First-principles data

According to optB88-vdW, KIrS₂ (P3̄m1) has a mean atomic volume of 20.6 A^3/atom. When CaH2 (Pnma) is measured, the volume is 12.25 Å³/atom (150 K, diffraction). According to DFT-PBEsol, cotunnite-type calcium hydride (Pnma) has a mean atomic volume of 11.4 A^3/atom.